Experimentally, MoTe2 (P63/mmc) has a highest zone-centre phonon of 290 cm⁻¹ (micro-Raman). According to r²SCAN+rVV10, 3R-molybdenum ditelluride (remark: without LO-TO splitting) has a top zone-centre optical mode of 289 1/cm.

At the PET-OMAD-S (machine-learned potential) level, TiRhGe (space group P6<sub>3</sub>/mmc, hexagonal) (remark: without LO-TO splitting) shows a top zone-centre optical mode of 295 1/cm.

According to rVV10, SnTiS<sub>2</sub>Se<sub>2</sub> (space group P3m1, trigonal) (remark: without LO-TO splitting) has a top zone-centre optical mode of 321 1/cm.

At the rVV10 level, lithium hafnium chloride (space group R-3, rhombohedral) (uniaxial ε_[11-20] = -3%, ε<sub>⊥</sub> = 0) (remark: without LO-TO splitting) shows a top zone-centre optical mode of 328 1/cm.

At the PBEsol level, Ta2W3N5 (space group P-6m2) (remark: without LO-TO splitting) shows a top zone-centre optical mode of 564 1/cm.

At the PBEsol level, Ag<sub>4</sub>Al (space group Immm, orthorhombic) (remark: without LO-TO splitting) shows a top zone-centre optical mode of 216 1/cm.

According to MACE-MPA-0 (machine-learned potential), MnFe<sub>2</sub>Ru (space group I4/mmm, tetragonal) (remark: without LO-TO splitting) has a top zone-centre optical mode of 191 1/cm.

At the SG4 level, rhombohedral Cl6 Li2 Rb1 Y1 (space group R$\bar{3}$) (under 2 GPa pressure) (remark: without LO-TO splitting) shows a top zone-centre optical mode of 344 1/cm.

At the HSE06 level, Mg<sub>2</sub>Mn<sub>2</sub>SeTe<sub>3</sub> (space group P-4m2, tetragonal) (remark: not the ground state; without LO-TO splitting) shows a top zone-centre optical mode of 295 1/cm.

At the r2SCAN level, CsCuTe (space group P-6m2) (remark: without LO-TO splitting) shows a top zone-centre optical mode of 169 1/cm.

According to PBEsol, Na<sub>2</sub>AcBiSe<sub>4</sub> (space group P2/m, monoclinic) (remark: without LO-TO splitting) has a top zone-centre optical mode of 166 1/cm.

According to r2SCAN, Pd3LiAg2O6 (space group P2/m) (remark: without LO-TO splitting) has a top zone-centre optical mode of 597 1/cm.

At the r2SCAN level, MgCd<sub>2</sub>Zn<sub>2</sub>Se<sub>5</sub> (space group R3m, rhombohedral) (remark: without LO-TO splitting) shows a top zone-centre optical mode of 315 1/cm.

At the MACE-MPA-0 (machine-learned potential) level, NaHgSbSe4 (space group I-4) (on the lattice of NaHgSbS4) (remark: without LO-TO splitting) shows a top zone-centre optical mode of 240 1/cm.

According to PET-OMat-S (machine-learned potential), Y2PdNiAl4 (space group Amm2) (remark: without LO-TO splitting) has a top zone-centre optical mode of 363 1/cm.

According to HSE06, InAl4P3As2 (space group Imm2) (-3.6% biaxial strain in the (001) plane, other dimensions held) (remark: without LO-TO splitting) has a top zone-centre optical mode of 493 1/cm.